ZrTiTa2Si2 (#99) / PBEsol / lowest Γ-point phonon frequency excluding acoustic modes (imaginary reported as negative): 129.4 1/cm
CsSbI6 (#166) / PET-OMat-S (machine-learned potential) / lowest Γ-point phonon frequency excluding acoustic modes (imaginary reported as negative): 19.95 1/cm
CuSnAsTe (R3m) / LDA / lowest Γ-point phonon frequency excluding acoustic modes (imaginary reported as negative): 39.77 1/cm
In5GaP4Sb2 (C222), +1% uniaxial strain along [010], other dimensions held / r2SCAN / lowest Γ-point phonon frequency excluding acoustic modes (imaginary reported as negative): 47.28 1/cm
Bi2STeCl2 (P3m1), +2% uniaxial strain along [0001], other dimensions held / LDA / lowest Γ-point phonon frequency excluding acoustic modes (imaginary reported as negative): 21.97 1/cm
Al2SSe2 (#44) / r2SCAN / lowest Γ-point phonon frequency excluding acoustic modes (imaginary reported as negative): 95.35 1/cm / orientation-averaged phonon thermal conductivity at room temperature: 12.99 W m⁻¹ K⁻¹ / direction-averaged lattice contribution to the thermal conductivity at room temperature with every element isotopically pure: 13.58 W m⁻¹ K⁻¹
RuIn3 (P42/mnm), +2.4% biaxial strain in the (110) plane / PBEsol / lowest Γ-point phonon frequency excluding acoustic modes (imaginary reported as negative): 44.44 1/cm / orientation-averaged phonon thermal conductivity at room temperature: 3.310 W m⁻¹ K⁻¹ / phonon thermal conductivity κph in the plane normal to c at room temperature: 3.526 W m⁻¹ K⁻¹ / c-axis lattice thermal conductivity at room temperature: 2.877 W m⁻¹ K⁻¹ / direction-averaged lattice contribution to the thermal conductivity at room temperature with every element isotopically pure: 3.321 W m⁻¹ K⁻¹; vs lab value: unstrained RuIn3 (P42/mnm): thermal conductivity = 2 W/(m K) (polycrystal, 290 K, steady state)
AlBN2 (#26), -3.6% equibiaxial strain in (100) / r2SCAN / lowest Γ-point phonon frequency excluding acoustic modes (imaginary reported as negative): 266.6 1/cm / orientation-averaged phonon thermal conductivity at room temperature: 47.15 W m⁻¹ K⁻¹ / direction-averaged lattice contribution to the thermal conductivity at room temperature with every element isotopically pure: 47.72 W m⁻¹ K⁻¹
Rb2PdF5 (#123), pressurized to 5 GPa / HSE06 / lowest Γ-point phonon frequency excluding acoustic modes (imaginary reported as negative): 69.64 1/cm
Ti2Sn2O7 (#12) / PBEsol / lowest Γ-point phonon frequency excluding acoustic modes (imaginary reported as negative): 54.67 1/cm
Hf2IClBr4 (#6) / rVV10 / lowest Γ-point phonon frequency excluding acoustic modes (imaginary reported as negative): 48.28 1/cm
HfMo (Fd-3m) / PET-OMAD-S (machine-learned potential) / lowest Γ-point phonon frequency excluding acoustic modes (imaginary reported as negative): 127.0 1/cm